When SnBi8Se (space group Imm2) is calculated with r²SCAN+rVV10, the average volume per atom is 34.1 Å^3/atom.

When La15Al15HfSnO48 (space group R3, #146) (element: O) is calculated with HSE06, with a core hole and no reference, the mean O 1s core-level binding energy from HSE06 core-hole calculations is 527.82 eV.

We ran r2SCAN on Sc2RuN (space group I4mm, #107) and found that its bulk modulus B_0 is 167 GPa.

When 1T-ZrTe2 (space group P-3m1) is calculated with r2SCAN, the current spin polarization P (majority minus minority) is 0.00 %, the minimum directional plasma frequency is 0.50 eV, the ħω_p (largest principal component) is 1.49 eV, the resistivity–mean free path product is 126.0 10⁻¹⁶ Ω m², the ρλ along the best axis is 92.5 10⁻¹⁶ Ω m² and the ρ × λ (worst-case axis) is 457.5 10⁻¹⁶ Ω m².

When V5CN4 (space group P-6m2, #187) is calculated with r2SCAN, the bulk modulus B_0 is 342 GPa.

When GeSi3 (space group I-42d, #122) is calculated with r2SCAN, the net magnetic moment μ is 0.00 μ_B/atom.

We ran r2SCAN on Y2S3(10-2) (space group C2/m, #12) and found that its surface energy per unit area is 0.51 J/m².

When Ba3CeSe7 (space group Imm2) is calculated with strained cells' levels (r²SCAN, without spin-orbit coupling), the electron DP constant is 0.7 eV.

We ran HSE06 on GeO2 (space group P2/m) and found that its calculated band-gap energy is 4.06 eV. Measurements on GeO2 (rutile, P42/mnm) find a band gap of 4.68 eV.

When the (101) surface of Mo2TcGe (space group P42/mmc) is calculated with PBEsol, the surface energy per unit area is 2.51 J/m².

When CuCd2AlTe4 (space group I-4, #82) is calculated with r²SCAN+rVV10, the average volume per atom is 30.5 Å^3/atom.

When WSiO5 (space group Cc, #9) is calculated with r²SCAN+U, the net magnetic moment μ is 0.00 μ_B/atom.

When Pb3CuSbSe5 (space group P3m1, #156) is calculated with HSE06, the calculated band-gap energy is 0.30 eV.

We ran r2SCAN on c-Zr3N4 (space group I-43d, #220) and found that its average volume per atom is 11.1 Å^3/atom. In experiments on Zr3N4 (I-43d), the volume is 10.94 Å³/atom (diffraction).

We ran G0W0 with the Bethe-Salpeter equation (from r²SCAN) on LaAgTi2O6 (space group R32, #155) (remark: estimated for the indirect exciton, with the direct one at 3.08 eV) and found that its calculated E_g^opt (G0W0+BSE) is 2.93 eV.

When DyMgSn (space group I4/mmm) is calculated with r2SCAN, the bulk modulus B_0 is 62 GPa.

When (NO)(CO2)(BF4) (space group P21/m, #11) is calculated with HSE06, the calculated band-gap energy is 4.63 eV.

When ZnBeO2 (space group Pna21, #33) is calculated with HSE06, the calculated direct band gap is 4.70 eV.

We ran r²SCAN+rVV10 on Nb4PTe4 (space group Pbam) and found that its largest principal plasma frequency is 2.36 eV and its plasma frequency anisotropy ω_p,max/ω_p,mid is 3.0.

When Th4GeTeSe2 (space group P4/mmm, #123) is calculated with r²SCAN+rVV10, the principal plasma energy ratio ħω_p,mid/ħω_p,max is 1, the flat-surface solar absorptance is 43 %, the visible light transmission (VLT) at 10 nm film thickness is 55 %, the plasmonic quality factor −ε_1/ε_2 at 633 nm is 0.32, the optical reflectivity at a wavelength of 633 nm is 42 % and the absolute reflectance anisotropy between polarizations at 633 nm is 0 points.

When Sr2Y4Bi3O4Te (space group P4/mmm, #123) is calculated with r²SCAN, from the optical spectrum, the plasma frequency ω_p of the free electrons is 4.51 eV.

When SiSeS (space group P21/c, #14) is calculated with HSE06, the calculated direct band gap is 3.58 eV.

When RbNi2P2 (space group Cmcm, #63) is calculated with r²SCAN, from the Fermi surface, the average unscreened plasma frequency is 3.17 eV.

We ran HSE06 on NaBeN (space group R3m) and found that its calculated band-gap energy is 1.34 eV.

When NF3 (space group P63) is calculated with r²SCAN+rVV10, the average volume per atom is 13.6 Å^3/atom.

When andalusite (Al2SiO5) (temperature: 300) is calculated with HSE06, the κ_L along the highest-κ_L direction (BTE, HSE06, 300 K) is 12.90 W/(m·K), the orientation-averaged phonon thermal conductivity at 300 K excluding phonon-isotope scattering (BTE with the HSE06 hybrid functional) is 10.08 W/(m·K), the τ_4ph⁻¹/τ_tot⁻¹ for heat-carrying phonons at T = 300 K (HSE06, Boltzmann equation) is 6.9 %, the cutoff MFP giving half of the total lattice thermal conductivity at 300 K by the BTE with the HSE06 hybrid functional is 51.9 nm, the κ_L along a at 300 K (HSE06, BTE) is 6.69 W/(m·K) and the κ_L along b at 300 K (BTE, HSE06) is 10.49 W/(m·K). In experiments on it, the thermal conductivity is 11 W/(m K) (andalusite, single crystal, 273 K, crystal orientation unknown).

When K3In3Ge12Si8 (space group Pm-3n, #223) is calculated with r2SCAN, the average volume per atom is 23.9 Å^3/atom.

We ran r²SCAN+rVV10 on ZnAs (space group Pbca) (temperature: 300) and found that its largest principal value of the r2SCAN BTE lattice thermal conductivity tensor at 300 K is 3.94 W/(m·K), its Tr(κ_L)/3 of the isotopically pure material at 300 K (BTE, r2SCAN functional) is 3.65 W/(m·K), its four-phonon scattering fraction for heat-carrying modes at 300 K from the Boltzmann transport equation with r2SCAN is 8.0 %, its r2SCAN BTE mean free path Λ_50 at 50% thermal conductivity accumulation at 300 K is 102.5 nm, its a-axis lattice thermal conductivity at 300 K (r2SCAN, phonon BTE) is 3.19 W/(m·K) and its lattice contribution to the thermal conductivity along b at 300 K (Boltzmann transport, r2SCAN meta-GGA) is 3.76 W/(m·K). As measured, it has a thermal conductivity of 2 W/(m K) (295 K, total conductivity measured at 2-400 K).

When Na2AgPS4 (space group P21, #4) is calculated with r2SCAN, the modulus of rigidity is 12 GPa and the Young's modulus is 32 GPa.

When Cu2GeO3 (space group P-1, #2) is calculated with r2SCAN, the average volume per atom is 11.7 Å^3/atom.

We ran r2SCAN on the (21-31) surface of RbHg3Cd3GeAs3S12 (space group R3) and found that its surface energy per unit area is 0.40 J/m².

When Mg3W2Mo3N10 (space group R3m, #160) is calculated with r2SCAN, the average volume per atom is 9.6 Å^3/atom.